At the DFT-PBEsol level, orthorhombic IrTl₂PO₈ (space group Cmmm) shows a magnetic moment of 0.10 μB per atom. At the DFT-PBEsol level, cubic thallium bromide (space group Pm3̄m) shows a theoretical smallest direct gap of 1.592 eV. As measured, it has a smallest direct gap of 3.05 eV (optical). According to HSE06+D3(BJ), C2Cl4N3P (space group Cmcm) (at 4 GPa) (remark: without LO-TO splitting) has a highest zone-center phonon of 1613 cm⁻¹. At the DFT-HSE06 level, BaAuRhP2 (space group I-4m2) shows a theoretical band gap of 0.00 eV. According to v2-sregTM, tetragonal Bi₃S₃O₂ (space group I4/mmm) has a theoretical smallest direct gap of 0.495 eV. According to DFT (LDA), tetragonal NbIr (space group P4/mmm) (ε_[001] = -2%, uniaxial) has a volume of 15.3 Å³ per atom. Experimentally, unstrained NbIr (P4/mmm) has a volume of 15.68 Å³/atom (diffraction). At the r2SCAN+D3(BJ) level, rhombohedral CuTeBiSe (space group R3m) (remark: doubtful: it includes the strain energy of another functional's geometry) shows a formation energy of -0.04 eV per atom. According to PET-MAD-S 1.6 (machine-learned potential), NaVN2 (space group Fd-3m) has a bulk modulus of 110 GPa.